Simulation summary

| Formula | Space group | Case | Functional | Remark | Result | measured |
|---|---|---|---|---|---|---|
| CTaV | P3m1, No. 156 | (11-20) slab, 4.5 Å film | r²SCAN | - | calculated band gap 0.0 eV | - |
| rock-salt BrLi | - | - | HSE06@PBE | - | calculated smallest direct gap 6.099 eV | band gap 7.6 eV |
| wurtzite BeO | - | - | PBEsol | - | formation energy -2.8 eV/atom | formation enthalpy -611 kJ/mol (from combustion enthalpy of the element) |
| Ge4Si2Ta3 | C222, No. 21 | (0 0 1) slab, 13.4 Å film | PET-OMAD-S (machine-learned potential) | - | surface energy 1.6 J/m2 | - |
| ordered Sn0.25Ge0.375Si0.375 | Cm, No. 8 | - | PBE | - | calculated gap between filled and empty levels 0.000 eV | - |
| Cs3Rb3Cl3IBr2 | Cmm2 | neutral Rb interstitial, 36-atom cell | r²SCAN | - | calculated widest gap near the Fermi level 4.915 eV; calculated gap between filled and empty levels 0.000 eV | - |
| FePt | - | (110) film, about 11 Å thick ({100} on the underlying cubic axes), with Ni for the outermost Fe | PBEsol | - | mean distance to the nearest neighbour 2.575 Å; height between the outermost atoms 9.384 Å; distance from a replaced site to the nearest atom of the rest of the film 2.525 Å | - |
| Al3AsP2 | P3m1, No. 156 | Ga-for-Al substitution (GaAl) (next to 4 P), 1 in 12 | SevenNet-l3i5 (machine-learned potential) | - | substitution energy 0.4 eV | - |
| Ti3Ir3GeSi2 | P3 | - | r²SCAN | - | density of states within about 0.4 eV of the Fermi level 0.600 states/eV per atom | - |
| LiMgAs | F-43m | (110) surface, 6.6 Å film | GLLB-SC | - | calculated band gap 3.0 eV | - |
| HfNbO6Sr2 | P21/c, No. 14 | - | PBEsol | - | volume 13 Å³/atom | - |
| ordered Ta0.5Nb0.5P | Imm2, No. 44 | Ge-for-P substitution (GeP) (next to 4 Nb and 2 Ta), 1 in 18 | PET-OMat-S+D3(BJ) (machine-learned potential) | - | substitution energy 1.9 eV | - |
| anhydrite (CaO4S) | - | (0 0 1) slab, 10.5 Å film | PET-OMAD-S (machine-learned potential) | - | surface energy 0.3 J/m2 | - |
| AlGa2P3 | P3m1, No. 156 | (11-20) slab, 3.9 Å film | LDA | - | electron affinity 4.0 eV | - |
| FePd4 | R-3m | Cr substituting for Fe, 25% Cr | PBE | doubtful | change in volume per atom 0.227 % | - |
| Hf5NbC6 | C2/m | (010) surface, 4.9 Å film | PBE | - | work function 3.5 eV | - |
| Ag3Sb | Pmmn | neutral Sb vacancy, 32-atom cell, Ag-rich | PET-OMat-S (machine-learned potential) | - | formation energy 0.7 eV | - |
| AsBrZr | P3m1, No. 156 | - | PBE+D3(BJ) | - | bulk modulus 32 GPa | - |
| HgPd3 | P63/mmc, No. 194 | - | MS2 | doubtful | density of states within about 0.4 eV of the Fermi level 0.773 states/eV per atom | - |
| Sc3BiO4Se2 | Amm2 | - | PBEsol | - | volume 15 Å³/atom | - |
| HfO4W | Cmmm, No. 65 | (0 1 0) slab, 6.9 Å film | PBEsol | - | mean distance to the nearest neighbour 1.973 Å; distance between the film's outermost nuclei 6.341 Å; shortest distance between two atoms 1.906 Å | - |
| Ga7PAs5Sb | Cm | neutral P-on-As antisite (site 3 of 5), 42-atom cell, from the pure elements | PBEsol | - | formation energy -0.1 eV | - |
| ordered Al0.75In0.25As | P-43m, No. 215 | - | PBEsol | - | shear modulus (Hill average) 35.50 GPa; Young's modulus (Hill average) 90.71 GPa; energy of mixing from InAs and AlAs in the F-43m structure 8.759 meV/atom; Poisson's ratio (Hill average) 0.278; Vickers hardness (empirical estimate) 5.361 GPa; longitudinal speed of sound in a polycrystal 5.199 km/s | - |
| ordered Na0.5Li0.5NbO3 | R3, No. 146 | - | HSE06@PBE | - | calculated band gap 5.1 eV | - |